Calculated properties

According to vdW-DF, the K4 Pd1 Pt1(11-20) surface (R-3m) (10.7 Å thin film) (remark: doubtful: it includes the strain energy of another functional's geometry) has a surface energy of 0.3 J/m2.

At the DFT-PBEsol level, the Ag1 Cu1 Se3 Sn1(010) surface (Cm) (4.1 Å thin film) shows an electron affinity of 4.5 eV.

At the AM05 level, the Hf1 N1(10-10) surface (P63/mmc) (13.6 Å thin film) shows a density of states within about 0.2 eV of the Fermi level of 0.332 states/eV per atom.

According to PET-OMAD-S (machine-learned potential), Pt3Au2Ag (Amm2) has a bulk modulus of 213 GPa.

According to DFT (LDA), Nb3Sb (P42/mmc) (under -2.4% of biaxial strain in the (001) plane) has a lattice constant a of 5.078 Å and a lattice constant c of 5.298 Å.

At the DFT (LDA) level, Sr2CuO4 (I4/mmm) shows a volume of 12 Å³/atom.

According to HSEsol, the As1 In2 Sb1(100) surface (Pmn21) (9.1 Å thin film) has a computed smallest direct gap of 1.271 eV. Experimentally, InAs0.50Sb0.50 (alloy, zinc blende, F-43m) has a band gap of 0.11 eV (film, 5 K, magneto-infrared transmission).

At the DFT-PBEsol level, the Nb1 W1(100) surface (Cmmm) (11.2 Å thin film) shows a work function of 4.0 eV.

At the r2SCAN+D4 level, an atomically thin sheet of Al1 Cl1 O1 (Pmmn) (thickness of 2 layers) shows a computed smallest direct gap of 7.108 eV.

At the PET-MAD-S 1.6 (machine-learned potential) level, InAl4GaN6 (Pm) shows a longitudinal speed of sound in a polycrystal of 8.611 km/s, a transverse speed of sound in a polycrystal of 4.920 km/s and an elastic Debye temperature of 723.7 K.

At the DFT-PBE level, Zn4S2SeTe (Cm) shows a lowest optical phonon at the zone centre (negative if imaginary) of 51.52 cm⁻¹.

At the PBEsol+D3(BJ) level, BaSrS3 (I41md) shows a hole mass (harmonic mean over directions) of 1.034 m_e, a highest zone-centre vibration of the computed cell of 457.1 cm⁻¹ and an energy of mixing from Ba2S3 and Sr2S3 in the I41md structure of 29.02 meV/atom.